## KSn2I5 (space group Fmmm)
HSE results
calculated max. energy gap near EF: 2.105 eV
calculated HOMO-LUMO gap: 2.105 eV

## SnI2O6F2 (space group P21)
HSE06+D3 results
calculated minimum direct band gap: 5.124 eV
experimental value: band gap 4.08 eV

## B1 neptunium monotelluride (110) surface, 8.6 Å film
r2SCAN+SOC results
remark: doubtful: it includes the strain energy of another functional's geometry
E_surf: 0.45 J m⁻²

## SrCa₂Ga₂ (100) surface (space group I4/mmm), 14.5 Å film
LDA results
remark: doubtful: it includes the strain energy of another functional's geometry
E_surf: 0.60 J m⁻²

## CoCu₆Al (space group R-3m)
GGA-PBEsol results
net spin moment: 0.18 μB per atom

## zinc telluride (11-20) surface (space group P6₄22), 7.1 Å film
HSE results
ionization potential: 5.18 eV
experimental value: ZnTe (cubic): ionisation energy 5.76 eV (298 K, photoelectric threshold)

## Tl₂O₂ClBr (space group Pmm2)
MS1 results
average electron effective mass: 0.26 m_e

## Ge₂SnF₈ (space group C2/m), oxygen-for-fluorine substitution (site 3 of 3), 1 in 24
SevenNet-0 (machine-learned potential) results
remark: doubtful: it includes the strain energy of another functional's geometry
substitution energy E_sub: 2.11 eV

## V2WMo2 (space group R-3m), (0001) surface, 8.9 Å film
r2SCAN+SOC results
calculated energy band gap: 0.00 eV

## NiAu₅Cu₆ (010) surface (space group Cmmm), 5.8 Å film
r²SCAN results
vacuum work function: 4.83 eV

## HfTi3C2 (space group P-3m1)
r²SCAN results
density of electronic states g(E) within roughly 0.4 eV on either side of the Fermi level: 0.755 states/eV per atom

## W2Mo3S10 (space group Cm), sheet, 2 layers
r2SCAN+rVV10 results
remark: doubtful
electron affinity: 4.34 eV

## Mg₇CuO₈ (space group P4/mmm)
r²SCAN results
density of electronic states g(E) within roughly 0.4 eV on either side of the Fermi level: 0.135 states/eV per atom

## Si₂SeS (space group P1)
rev-vdW-DF2 results
average electron effective mass: 0.39 m_e

## Ba2IrRh3Ga10 (space group Cm)
MACE-MPA-0 (machine-learned potential) results
G_Hill: 26.23 GPa
E_Hill: 66.98 GPa
ω_max(Γ) of the simulation cell: 304.9 1/cm
mixing energy relative to BaIr₂Ga₅ and BaRh₂Ga₅ in the Immm structure: 1.466 meV per atom
VRH Poisson's ratio: 0.277
longitudinal acoustic velocity (polycrystalline average): 3.364 km/s

## Ru₄Rh₅ (100) surface (space group I4/mmm), 8.0 Å film
optB88-vdW results
remark: doubtful: it includes the strain energy of another functional's geometry
E_surf: 2.81 J m⁻²

## Cu₆Zn (11-20) surface (space group R-3), 10.1 Å film
HSE results
calculated energy band gap: 0.00 eV

## FeCo₂PdNi₄ (space group P-4m2)
PBEsol+DMFT results
highest long-lived on-site d-electron moment in the paramagnetic (PM) phase: 2.408 Bohr magnetons
maximum short-time (τ = 0) d-shell moment: 2.689 Bohr magnetons

## K₂AuAgO₄ (space group Amm2)
GGA-PBEsol results
wavenumber of the lowest-lying optical phonon at the Brillouin zone centre (negative if imaginary): 85.46 1/cm

## Ra2PdO3 (space group Immm), (100) surface, 7.9 Å film
r2SCAN+D3(BJ)-ATM results
E_surf: 1.06 J m⁻²

## ScMn₄Al₈ (space group I4/mmm), neutral manganese-site vacancy, 26-atom cell, from the pure elements
TM results
remark: doubtful: it includes the strain energy of another functional's geometry
formation enthalpy: 2.09 eV

## CuIn₆Sb₂ (10-10) surface (space group P-62m), 13.6 Å film
r²SCAN results
E_surf: 0.28 J m⁻²

## In₅Ga₃As₈ (space group Pmm2)
HSE results
calculated max. energy gap near EF: 0.568 eV
calculated HOMO-LUMO gap: 0.568 eV

## NiPtO₃ (11-20) surface (space group R-3), 5.1 Å film
GGA-PBEsol results
remark: not the ground state
maximum local spin moment: 0.458 Bohr magnetons

## LiFeC₂O₆ (space group R-3)
HSE results
remark: not the ground state
calculated max. energy gap near EF: 3.368 eV
calculated HOMO-LUMO gap: 3.368 eV
maximum local spin moment: 4.231 Bohr magnetons

## Sr6IrRhC6P4N2 (space group Pm)
r²SCAN results
θD^el: 248.3 K

## HfMoS₂TeSe (space group Imm2)
r²SCAN results
crystallographic density Dx: 6.449 g/cm^3
average nearest-neighbor distance ⟨dNN⟩: 2.524 Å
a: 7.237 Å
b-axis length: 7.483 Å
lattice parameter c: 10.37 Å
mean nearest-neighbour (NN) distance of hafnium for a coordination number of 6: 2.626 Å

## Co₂Ag₃Cu₃ (space group R-3m)
PET-OMat-S (machine-learned potential) results
G_Hill: 38.98 GPa
E_Hill: 105.9 GPa
elastic stiffness c11: 200.1 GPa
elastic stiffness c12: 106.5 GPa
elastic stiffness c13: 80.14 GPa
elastic stiffness c33: 193.2 GPa

## KVS₂O₈ (space group C2/m), neutral interstitial vanadium, 36-atom cell, from the pure elements
r²SCAN results
formation enthalpy: 0.47 eV

## La₈AuZn₂ (110) surface (space group C2/m), 10.0 Å film
HSE results
vacuum work function: 2.83 eV

## CaCuZnAl (11-20) surface (space group R3m), 4.2 Å film
r2SCAN+D3(BJ) results
vacuum work function: 3.77 eV

## HfPt₄In (space group P2₁/m)
r²SCAN results
a: 3.990 Å
b-axis length: 5.591 Å
lattice parameter c: 9.674 Å